Computed values

Q: What does r²SCAN give for TiMo2Ga (space group P4_2/mmc)?
A: The atomic volume is 15.3 Å³ per atom.

Q: What does r²SCAN give for Li4IrH5 (space group I4/m)?
A: The atomic volume is 8.1 Å³ per atom.

Task: estimate the r²SCAN+rVV10 result for Nb6PtAs (space group Pm-3).
Answer: atomic volume 17.0 Å³ per atom

Q: What does r²SCAN+rVV10 give for Ag6Mg7Al4Se16 (space group I-43m)?
A: The atomic volume is 24.6 Å³ per atom.

Q: What does r²SCAN give for GdSiBO5 (space group P3_1)?
A: The atomic volume is 10.7 Å³ per atom.

Task: estimate the r²SCAN result for Ca2PdV2O8 (space group P-1).
Answer: atomic volume 13.5 Å³ per atom

Q: What does r²SCAN give for Ti6NbVCN7 (space group R3m)?
A: The atomic volume is 9.6 Å³ per atom.

Q: What does HSE give for K4BC7SCl (space group P3m1)?
A: The atomic volume is 21.1 Å³ per atom.

Q: What does HSE give for LiCu5HfWTe8 (space group Imm2)?
A: The atomic volume is 28.4 Å³ per atom.

Q: What does HSE give for CaTa2O6 (space group P-31m)?
A: The atomic volume is 13.4 Å³ per atom.
Experimentally, CaTa2O6 (Pnma) has a volume of 12.41 Å³/atom (diffraction).

Q: What does r²SCAN+rVV10 give for GeSiB5 (space group Cm)?
A: The atomic volume is 10.7 Å³ per atom.

Task: estimate the r²SCAN+rVV10 result for YAlSi2 (space group Cmcm).
Answer: atomic volume 18.2 Å³ per atom